Computed values

[BLYP] spinel magnesium orthogermanate, under uniaxial strain of -3% in the [001] direction (remark: without LO-TO splitting): highest zone-center phonon frequency = 712 cm⁻¹ [experiment: unstrained Mg2GeO4 (Fd-3m): highest zone-centre phonon = 777 cm⁻¹ (powder, Raman)]
[rev-vdW-DF2] L21 ZrRu2Sn (remark: without LO-TO splitting): highest zone-center phonon frequency = 203 cm⁻¹
[GGA-PBEsol] tetragonal TiCoNiGa (I-4m2, #119), at p = 4 GPa (remark: without LO-TO splitting): highest zone-center phonon frequency = 313 cm⁻¹
[optB88-vdW] hexagonal CuSnBi (P6_3mc, #186) (remark: without LO-TO splitting): highest zone-center phonon frequency = 156 cm⁻¹
[GGA-PBEsol] tetragonal BaPtZn2Ge (I4mm, #107) (remark: without LO-TO splitting): highest zone-center phonon frequency = 188 cm⁻¹
[r²SCAN] rhombohedral CsBrF2 (R-3m, #166), +1.5% biaxial strain in (0001), no Poisson relaxation (remark: without LO-TO splitting): highest zone-center phonon frequency = 448 cm⁻¹
[GGA-PBEsol] cubic MgTiCuZn (F-43m, #216) (remark: without LO-TO splitting): highest zone-center phonon frequency = 293 cm⁻¹
[r²SCAN] KDyTe2 (R-3m) (remark: without LO-TO splitting): highest zone-center phonon frequency = 134 cm⁻¹
[r²SCAN] CrB-type tantalum monoboride, -0.8% isotropic strain within the (001) plane (remark: without LO-TO splitting): highest zone-center phonon frequency = 605 cm⁻¹
[GGA-PBEsol] cubic Ta5Mo3 (Im-3m, #229) (remark: without LO-TO splitting): highest zone-center phonon frequency = 223 cm⁻¹
[PET-OMAD-S (machine-learned potential)] CGe2Si2 (Imm2) (remark: without LO-TO splitting): highest zone-center phonon frequency = 589 cm⁻¹
[PET-OMat-S (machine-learned potential)] tetragonal Na2CuPS4 (I-42m, #121) (remark: without LO-TO splitting): highest zone-center phonon frequency = 503 cm⁻¹
[GGA-PBEsol] rhombohedral cesium niobate (R3m, #160), lattice fixed to that of TlNbO3 (remark: without LO-TO splitting): highest zone-center phonon frequency = 565 cm⁻¹
[r2SCAN+D3(BJ)] monoclinic ScSbSeTe2 (C2/m, #12) (remark: without LO-TO splitting): highest zone-center phonon frequency = 255 cm⁻¹
[HSE] tetragonal Ti2Rh (I4/mmm, #139), -2.4% isotropic strain within the (001) plane (remark: without LO-TO splitting): highest zone-center phonon frequency = 370 cm⁻¹
[PET-OMat-S (machine-learned potential)] tetragonal NbAu4 (I4/m, #87) (remark: without LO-TO splitting): highest zone-center phonon frequency = 150 cm⁻¹
[GGA-PBEsol] tetragonal MgCdGe2P4 (I-4, #82) (remark: without LO-TO splitting): highest zone-center phonon frequency = 379 cm⁻¹
[HSE] La3RuZn2 (P4/mmm), -1.6% biaxial strain in the (001) plane (remark: without LO-TO splitting): highest zone-center phonon frequency = 139 cm⁻¹
[r²SCAN] tetragonal CaAl2Te4 (P4/nbm, #125) (remark: without LO-TO splitting): highest zone-center phonon frequency = 371 cm⁻¹
[MACE-MPA-0 (machine-learned potential)] tetragonal Zn3In (I4/mmm, #139), lattice fixed to that of Pd3In (remark: without LO-TO splitting): highest zone-center phonon frequency = 178 cm⁻¹
[HSE03] KVF2Cl2 (P4/mmm) (remark: without LO-TO splitting): highest zone-center phonon frequency = 447 cm⁻¹
[SevenNet-l3i5+D3(BJ) (machine-learned potential)] Sb2SnSe5 (P1) (remark: without LO-TO splitting): highest zone-center phonon frequency = 230 cm⁻¹
[PET-OMat-S (machine-learned potential)] tetragonal Mo7Ir (I4/mmm, #139) (remark: without LO-TO splitting): highest zone-center phonon frequency = 244 cm⁻¹
[PET-OMAD-S (machine-learned potential)] hexagonal CaCu2Zn3 (P6/mmm, #191) (remark: without LO-TO splitting): highest zone-center phonon frequency = 255 cm⁻¹